Calculations on orthorhombic Al2 Ge1 Ti1 (space group Pmma, no. 51) with DFT (r2SCAN) yield an E_f of -0.27 eV atom⁻¹.

With DFT (r2SCAN), we obtain for triclinic Bi2 O8 Te1 Ti1 (space group P-1, no. 2) a volume per atom of 12.8 Å³ per atom.

Calculations on rhombohedral Pd6 Te1 (space group R-3m, no. 166) with DFT (r2SCAN) yield a crystallographic density Dx of 11.43 g/cm^3, a formation energy with respect to competing phases of 43 meV atom⁻¹, a crystal binding energy relative to isolated atoms of 3.97 eV atom⁻¹ and an electronic density of states at the Fermi level N(EF) of 0.67 per eV per atom.

With DFT (r2SCAN), we obtain for cubic Ba2 O6 Tc1 Y1 (space group Fm-3m, no. 225) an E_f of -2.90 eV atom⁻¹.

With hybrid DFT (HSE06), we obtain for CuZn2AlS4 (space group Pc) a volume per atom of 19.3 Å³ per atom.

With a learned potential, on a structure that the potential relaxed and DFT didn't, we obtain for tetragonal In1 Mg2 Pd2 (space group P4/mbm, no. 127) a MLIP-relaxed volume (no DFT relaxation) of 17.42 Å³ per atom, a MLIP formation energy (MLIP-relaxed structure, no DFT relaxation) of -0.610 eV atom⁻¹ and a ML-potential decomposition energy (negative if stable, structure relaxed by the potential and not by DFT) of 29 meV atom⁻¹.

With DFT (r2SCAN), we obtain for cubic Ge13 Nd3 Os4 (space group Pm-3n, no. 223) (remark: 4f moments left out) a magnetic moment of 0.00 Bohr magnetons per atom.

With r2SCAN+rVV10, we obtain for tetragonal Bi2 O4 Pb2 Se1 (space group I4/mmm, no. 139) an incompressibility of 49 GPa.

With r2SCAN+rVV10, we obtain for monoclinic Ag1 K1 Mg1 O4 Sn1(11-1) surface (space group P2_1/c, no. 14) a specific surface energy of 1.03 J/m^2.

With hybrid DFT (HSE06), we obtain for cubic Cd3 Hg1 Te4 (space group P-43m, no. 215) a theoretical band-gap energy of 1.12 eV. In experiments on Cd0.75Hg0.25Te (alloy, F-43m), the optical gap is 1.15 eV (film, electrodeposited as x = 0.72, annealed at 300 C with Hg loss, optical absorption).

Calculations on omega-Zr with DFT (r2SCAN) yield an incompressibility of 97 GPa. Experimentally, Zr (P6/mmm) has a bulk modulus of 104 GPa (ultrasonic interferometry at 6.9-10.9 GPa).

Calculations on monoclinic Cd1 Mg1 O4 Pt1 (space group Cc, no. 9) with hybrid DFT (HSE06) yield a theoretical band-gap energy of 2.99 eV.

Calculations on orthorhombic O8 Sn3 Zr1 (space group Pmn2_1, no. 31) with hybrid DFT (HSE06) yield a theoretical Eg^dir of 3.15 eV.

Calculations on the (100) surface of Sr4MnTi3O12 (space group Im-3m) with r2SCAN+U (remark: may be polar) yield a specific surface energy of 1.29 J/m^2.

Calculations on a H interstitial in tetragonal Hg1 Mg1 Te2 (space group I-42d, no. 122) with r2SCAN+rVV10, against HSE06's band edges yield a donor ionization energy ΔED from the conduction band edge of 0.54 eV, an acceptor ionisation energy (EA − EV) of 1.09 eV and a depth of the defect's deepest level from the nearer band edge of 0.54 eV.

With r2SCAN+rVV10, we obtain for orthorhombic As1 Ni2 Sn1 (space group Pbcm, no. 57) a magnetic moment of 0.00 Bohr magnetons per atom.